We ran r²SCAN on zinc-blende CdTe in F-43m and found that its cell volume per atom is 35.3 A^3/atom. When it is measured, the volume is 34.01 Å³/atom (diffraction).
When CaAl2Si2O8 in P-3 is calculated with GGA-PBEsol, the cell volume per atom is 12.8 A^3/atom. As measured, CaAl2Si2O8 (P-1) has a volume of 12.86 Å³/atom (diffraction).
When In4AsBi3 in R3m, No. 160 is calculated with SevenNet-l3i5 (machine-learned potential), the cell volume per atom is 37.7 A^3/atom.
When Hf4AgSnN2 in P-6m2, No. 187 is calculated with GGA-PBEsol, the cell volume per atom is 16.0 A^3/atom.
We ran PET-OMat-S+D3(BJ) (machine-learned potential) on CsAuBr2 in C2/m, No. 12 and found that its cell volume per atom is 55.2 A^3/atom.
We ran AM05 on ordered Mg0.5Cd0.5Se in I-42d, No. 122 and found that its cell volume per atom is 27.5 A^3/atom.
We ran PET-OMat-S (machine-learned potential) on SrCa3O4 in Pm-3m and found that its cell volume per atom is 15.1 A^3/atom.
When TiPdGe in F-43m, No. 216 is calculated with r²SCAN, the cell volume per atom is 17.3 A^3/atom. As measured, TiPdGe (P-62m) has a volume of 15.52 Å³/atom (293 K, diffraction).